[DFT (r2SCAN)] B2 CoAl in Pm-3m: formation energy = -0.5 eV per atom; vs measured: formation enthalpy -26.4 kcal/mol (298 K)
[DFT (r2SCAN)] NdMnO3 in Pnma: formation energy = -3.0 eV per atom
[DFT (r2SCAN)] GdHg2 in P6/mmm: formation energy = -0.5 eV per atom
[DFT-PBEsol] B2 AlNi: formation energy = -0.7 eV per atom; vs measured: formation enthalpy -118.4 kJ/mol
[r2SCANh] ZrAl₇InLa₇O₂₄ in Cm: formation energy = -3.4 eV per atom
[revTPSS] Zr₅HfC₆ in C2/m: formation energy = -1.0 eV per atom
[DFT-PBEsol] B19 WIr in Pmma: formation energy = -0.3 eV per atom
[r2SCAN+rVV10] B20 FeSi: formation energy = -0.3 eV per atom; vs measured: formation enthalpy -19.2 kcal/mol (FeSi type)
[r2SCAN+rVV10] BaRh4Sb12 in Im-3: formation energy = -0.5 eV per atom
[r2SCAN+rVV10] PrPO₄ in P2₁/c: formation energy = -3.3 eV per atom; vs measured: formation enthalpy -1983 kJ/mol (powder, 298 K, oxide melt solution calorimetry)
[DFT-PBEsol] VIn17Al18P36 in Pm: formation energy = -0.4 eV per atom
[DFT (r2SCAN)] NbInF₆ in R3̄: formation energy = -3.0 eV per atom
[DFT (r2SCAN)] AlCu₃Se₄ in I4̄2m: formation energy = -0.5 eV per atom
[r2SCAN+rVV10] Sc₂BaTe₄ in Pnma: formation energy = -1.7 eV per atom
[r2SCAN+rVV10] BaPd2Zn3 in P6/mmm: formation energy = -0.5 eV per atom
[DFT (r2SCAN)] Cu₃₂H in Pm3̄m, spin polarization neglected: formation energy = 0.0 eV per atom
[hybrid DFT (HSE06)] Nd3CuSnSe7 in P63: formation energy = -1.5 eV per atom
[DFT (r2SCAN)] Ga₂SrTe₄ in Cccm: formation energy = -0.9 eV per atom
[DFT (r2SCAN)] Yb3Fe5O12 in Ia-3d: formation energy = -2.4 eV per atom
[r2SCAN+rVV10] Ge3Se4 in P212121: formation energy = -0.2 eV per atom
[r2SCAN+rVV10] ULiF₅ in I4₁/a: formation energy = -3.8 eV per atom
[DFT (r2SCAN)] AgSbTeO₂F₆ in P2₁/c: formation energy = -1.9 eV per atom
[DFT (r2SCAN)] Pd₁₀Mg₂H in Cmm2: formation energy = -0.1 eV per atom
[DFT (r2SCAN)] Mn3InC in Pm-3m: formation energy = -0.1 eV per atom
[DFT (r2SCAN)] Ta₂B in I4/mcm: formation energy = -0.6 eV per atom
[DFT (r2SCAN)] full-Heusler SnZrNi₂: formation energy = -0.5 eV per atom
[DFT (r2SCAN)] VGaO₄ in I4̄: formation energy = -2.3 eV per atom
[DFT (r2SCAN)] V₂₄Bi₇YO₇₂ in C2: formation energy = -2.3 eV per atom
[DFT (r2SCAN)] ZrCeSb in I4/mmm: formation energy = -0.9 eV per atom
[DFT (r2SCAN)] Ba3SrCa2W2O12 in P1: formation energy = -3.1 eV per atom
[r2SCAN+rVV10] Hg5Te4Se in P3m1: formation energy = -0.2 eV per atom
[r2SCAN+rVV10] AlCdCl₄ in P1̄: formation energy = -1.6 eV per atom